compound & space group & case & expt. & method & remark & result \\
\hline
TaMnCa$_2$O$_6$ & P2$_1$/m & - & - & r²SCAN+U & - & formation energy -3.08 eV per atom \\
SnZnMgO$_4$ & P4$_3$22 & carriers: electrons & - & HSE06 with spin-orbit coupling where it matters, over all directions & - & electron effective mass 0.31 electron masses \\
Zn$_3$Ti$_3$N (111) & Fd$\bar{3}$m & - & - & RPBE & - & adsorption energy of O by RPBE -3.235 eV \\
Mg4Zn12TeS15 & R3m & - & - & r2SCAN & - & magnetic moment 0.00 μB per atom \\
NdHBr2 & P6_3/mmc & - & - & the RPA on parting layers (on PBEsol's orbitals, with r²SCAN+rVV10's spacing and relaxation) & - & exfoliation energy by the RPA 10.9 meV/Å² \\
In$_2$Ag$_2$Se$_3$S & C2 & neutral S-site vacancy, S-rich & - & HSE06+D3 & - & formation energy 2.13 eV \\
ScSb$_3$Te$_6$ & R$\bar{3}$m & substitutional Pb on the Sb site & - & a hydrogen-like model (on r²SCAN+rVV10's band mass) & a hydrogen-like estimate & defect's acceptor level by HSE06, above the valence-band top 0.00 eV; defect's deepest level by HSE06, from the nearer band edge 0.00 eV \\
In$_2$Zr$_5$C$_3$ (01$\bar{1}$8) & R$\bar{3}$m & - & - & r2SCAN & - & work function 3.24 eV \\
CsI$_4$ & P2$_1$/c & - & - & G₀W₀@r²SCAN (with r²SCAN's spin-orbit coupling added) & - & theoretical least direct gap by G0W0 with spin-orbit coupling 3.03 eV; theoretical excess of the least direct gap over the band gap by G0W0 with spin-orbit coupling 0.02 eV \\
Al$_2$Cu$_2$Te$_3$Se & C2 & - & - & r2SCAN & - & magnetic moment 0.00 μB per atom \\
Nb$_2$MgO$_6$ & P2$_1$/c & - & Nb2MgO6 (Pbcn): optical gap = 4.2 eV (single crystal, 15 K, optical absorption edge) & HSE06 & - & theoretical band gap 4.21 eV \\
V$_5$CaO$_7$ (10$\bar{1}$) & P2$_1$ & - & - & r²SCAN+U & with the H2O split & adsorption energy of H2O on a metal or metalloid ion -2.62 eV \\
AlHg$_2$AgTe$_4$ & I$\bar{4}$2m & - & - & HSE06 & - & theoretical least direct gap 0.92 eV; theoretical band gap with spin-orbit coupling 0.65 eV \\
Be$_7$Cd$_{16}$MgO$_{24}$ & Pm & - & - & r²SCANh & - & theoretical band gap 1.96 eV \\
In$_2$Mg$_2$Te$_5$ & P$\bar{3}$m1 & - & - & HSE06 & - & theoretical least direct gap 1.11 eV; theoretical band gap with spin-orbit coupling 0.84 eV \\
B2 CuPd (110) & Pm$\bar{3}$m & - & - & r2SCAN & - & adsorption energy of whole H2O in r2SCAN -0.36 eV \\
SnPd$_3$P$_{16}$F$_{48}$ & R3m & - & - & r²SCAN+rVV10 & - & volume 17.2 Å³ per atom \\
HgTb$_6$Se$_4$ & C2/m & neutral Se-site vacancy & - & r²SCAN+rVV10 & 4f moments left out & change of the net moment by a vacancy 0.00 μB \\
Dy2FeN3 & Immm & F_i & - & r2SCAN & 4f moments left out & binding energy of one added F atom 1.54 eV; volume that one added F atom takes up 6.3 Å³; change of the cell's net moment with one F atom added 1 μB \\
Ga$_3$CuCa$_4$ & Amm2 & - & - & r²SCAN+rVV10 & - & largest atomic moment 0.02 μB; magnetisation 0.01 T; size of the spin polarisation at Fermi level 19 % \\
Zr$_3$Sc$_5$N$_8$ & R$\bar{3}$m & Ne interstitial & - & r2SCAN & - & binding energy of one added Ne atom -6.23 eV; volume that one added Ne atom takes up 13.2 Å³; change of the cell's net moment with one Ne atom added 0.00 μB \\
Ni$_{12}$MnSb$_3$ & P4/mmm & - & - & r2SCAN & - & bulk modulus 185 GPa \\
Cu$_5$Pd$_5$La$_2$ (011) & Pmmm & - & - & r2SCAN & - & surface energy 1.51 J/m² \\
AlGeSe & R$\bar{3}$m & - & - & HSE06 & - & theoretical band gap 1.39 eV \\